[vdW-DF3-opt2] monoclinic Ta₂Te₃ in C2/m: average volume per atom = 26 Å^3/atom; vs experiment: volume = 25.83 Å³/atom (diffraction)
[HSE] K3Au3Sb2 in R-3m: theoretical VBM–CBM gap = 1.4 eV